Computed values

DFT (PBEsol) gives TiIn (space group No. 51) a V/N of 18.6 Å^3/atom.

DFT (PBEsol) predicts that CaPdGa2Pb (space group No. 107) has a lowest optical-branch frequency at the BZ center (negative for an imaginary mode) of 56.88 cm⁻¹.

PET-OMat-S (machine-learned potential) predicts that Na2Mg2SbBi (space group No. 99) has a V/N of 28.9 Å^3/atom.

WC predicts that Cd2GeSe4 (space group I-4) has a formation energy of -0.43 eV/atom.

PET-MAD-S 1.6 (machine-learned potential) gives Au3In (space group Pm-3m) a formation energy of -0.10 eV/atom.

DFT (PBEsol) predicts that Na2PbCdCl6 (space group No. 146) (uniaxially strained by +1.5% along [1-100]) has a V/N of 26.3 Å^3/atom.

DFT (PBEsol) gives K3TlBr4 (space group No. 221) a static dielectric constant of 9.9.

r²SCAN+rVV10 predicts that fluorite-type NiSi2 (uniaxially strained by +1% along [110]) has a V/N of 13.0 Å^3/atom. In experiments on unstrained NiSi2 (Fm-3m), the volume is 13.17 Å³/atom (diffraction).

DFT-LDA predicts that MnPd2Sn (space group Fm-3m) has a net magnetic moment μ of 1.01 μ_B/atom. Experiment gives MnPd2Sn (Fm-3m) a saturation moment per atom of 1.058 μB (saturation magnetisation).

DFT (PBEsol) predicts that Sc2YAlO6 (space group R-3) has an arithmetic mean of the Voigt and Reuss shear moduli of 83.50 GPa, a VRH Young's modulus of 212.7 GPa, a C11 of 349.2 GPa, a C12 of 131.3 GPa and a C13 of 66.77 GPa.

DFT (PBEsol) predicts that BaIr2P2 (space group No. 139) (in the BaIr2As2 lattice) has a density of states N(E) averaged over approximately EF ± 0.2 eV of 0.541 states/eV per atom, a direction-averaged ωp of 4.161 eV, a free-carrier plasma energy in the ab plane of 4.171 eV, a free-carrier plasma energy in the c direction of 4.143 eV, a directionally averaged resistivity–mean free path product of 15.29 10⁻¹⁶ Ω m² and a basal-plane resistivity scaling figure of merit (ρ0λ) of 15.38 10⁻¹⁶ Ω m².

r2SCAN meta-GGA predicts that MoPtNi2 (space group No. 139) has a room-temperature resistivity of 17.7 μΩ-cm.